{"formula": "Ga3Al4P6Sb", "sg": "R3m, rhombohedral", "xc": "hybrid DFT (HSE06)", "remark": "doubtful: it includes the strain energy of another functional's geometry", "E_form [eV atom⁻¹]": -0.56}
{"formula": "Ni3N", "sg": "P6322, hexagonal", "xc": "hybrid DFT (HSE06)", "remark": "without LO-TO splitting", "top zone-centre optical mode [1/cm]": 645}
{"formula": "Ta3Cr", "sg": "P4/mmm", "case": "+2% biaxial strain in the (100) plane, other dimensions held", "xc": "r2SCAN+SOC", "mean density of states in a window of roughly ±0.2 eV centred on E_F [states/eV per atom]": 1.243, "Fermi-surface average of v_F [10⁵ m/s]": 3.931, "E_strain [meV/atom]": 17.39, "mean biaxial stress (tension positive) [GPa]": 8.244}
{"formula": "Mg2Pd", "sg": "I4/mcm, tetragonal", "xc": "hybrid DFT (HSE06)", "remark": "doubtful", "mean density of states in a window of roughly ±0.2 eV centred on E_F [states/eV per atom]": 0.184}
{"formula": "ZrNbN2", "sg": "P4/mmm", "xc": "revTPSS", "volume [Å³ per atom]": 11.3}
{"formula": "CsCl-type MnRh", "case": "biaxially strained by +2.4% in the (110) plane", "xc": "AM05", "volume [Å³ per atom]": 13.7, "experiment": "unstrained MnRh (Pm-3m): volume = 14.20 Å³/atom (diffraction)"}
{"formula": "In2Sb2S3Se3", "sg": "R3m, rhombohedral", "case": "biaxially strained by -1% in the (0001) plane", "xc": "TASK", "calculated energy band gap [eV]": 1.47}
{"formula": "AuRhS2", "sg": "R-3m, rhombohedral", "xc": "DFT-PBEsol", "remark": "doubtful", "ε(0)": 15.0}